Computed values

| Formula | Space group | Theory | Atomic volume [Å^3/atom] | measured |
|---|---|---|---|---|
| BiF₃ | Fm3̄m | r2SCAN | 11.6 | volume = 12.10 Å³/atom (295 K, diffraction) |
| BrFSn | Pnma | r2SCAN+rVV10 | 23.0 | - |
| CuDy₃GeS₇ | P6₃ | r2SCAN | 20.3 | - |
| O₂₄Pr₄Rh₇Sc₅ | P1 | r2SCAN | 11.5 | - |
| (H3O)Ge2H2Br | P3m1 | r2SCAN+rVV10 | 14.8 | - |
| MnP-type AsMo | - | PBE | 16.4 | - |
| As₂Ge₂Li₄Sr₃ | Immm | r2SCAN+rVV10 | 22.1 | - |
| MgO₆Si₂Zn | R3̄ | r2SCAN+rVV10 | 14.3 | - |
| Al₂C₂Y | P3̄m1 | r2SCAN | 12.8 | - |
| NiCoF6 | R-3 | r2SCAN+U | 10.9 | - |
| CaLi₂O₇Ta₂ | I4/mmm | HSE06 | 11.7 | - |
| Cs₂MgO₄Si | I4̄ | r2SCAN | 17.3 | - |
| BiCl2F | Pnma | r2SCAN+rVV10 | 22.1 | - |
| Co₂Ge₂NbSi₂Y | Immm | PBEsol | 15.1 | - |
| Cl₃IPd₂ | P1 | r2SCAN+rVV10 | 24.6 | - |
| Ag₂CCdO₄ | Pmn2₁ | r2SCAN+rVV10 | 13.9 | - |